DFT results

In the lab, Y2Ge2O7 (P41212) shows a volume of 13.02 Å³/atom (diffraction). mBEEF gives yttrium digermanate (No. 12) an atomic volume of 14.1 Å^3/atom.

rev-vdW-DF2 predicts that AlAuS$_{2}$ (No. 166) has a B$_{0}$ of 82 GPa.

RPA@r²SCAN gives delta-Al$_{3}$Pd$_{2}$ a formation energy of -0.81 eV/atom.

N12 gives MgZrZn (P4/nmm) a B$_{0}$ of 75 GPa.

r²SCAN+D3(BJ) gives boron monoselenide (No. 166) ((0001)-plane biaxial strain: +2%) a calculated lowest direct band-gap energy E$_{dir}$ of 2.955 eV.

HSEsol predicts that AlFeMnMo (No. 99) has an atomic volume of 12.0 Å^3/atom.

HSE06 predicts that Nb$_{2}$SrBaO$_{6}$ (No. 225) has a density of states N(E) averaged over approximately E$_{F}$ ± 0.2 eV of 0.207 states/eV per atom.

HSE06 gives Ti$_{2}$N$_{2}$O (No. 139) a calculated lowest direct band-gap energy E$_{dir}$ of 2.127 eV.

HSE06 gives InGaAg$_{2}$S$_{4}$ (No. 82) (remark: doubtful: it includes the strain energy of another functional's geometry) a formation energy of -0.59 eV/atom.

HISS predicts that GaRhS (No. 31) (uniaxial strain ε = -2% along [010]) has an atomic volume of 15.9 Å^3/atom.

LDA predicts that Ti$_{2}$SSe$_{3}$ (No. 6) (remark: doubtful: it includes the strain energy of another functional's geometry) has a formation energy of -1.22 eV/atom.

SCAN predicts that K$_{6}$Fr$_{2}$Te$_{3}$Se (No. 42) has a directional harmonic mean hole mass ⟨1/m$_{h}$*⟩⁻¹ of 1.803 m_e.

HSE06 predicts that Zn$_{3}$Sc$_{2}$Ge (No. 166) has an atomic volume of 17.2 Å^3/atom.

PBEsol gives ZnPdZrHf (No. 99) a density of states N(E) averaged over approximately E$_{F}$ ± 0.2 eV of 0.849 states/eV per atom, a ⟨v$_{F}$⟩ of 3.110 10⁵ m/s, a Voigt–Reuss–Hill shear modulus of 35.57 GPa, a Young's modulus (Voigt–Reuss–Hill average) of 98.07 GPa, an elastic modulus C$_{11}$ of 162.0 GPa and an elastic modulus C$_{12}$ of 129.9 GPa.

PBEsol gives PtV$_{2}$HfS$_{8}$ (No. 12) (fixed HfSn$_{2}$PtS$_{8}$ cell) a calculated E$_{gap}$ of 0.00 eV.

B3PW91 gives Cu$_{2}$AgPS$_{4}$ (No. 31) (+1.6% equibiaxial strain in (001), other strain components zero) a calculated lowest direct band-gap energy E$_{dir}$ of 2.809 eV.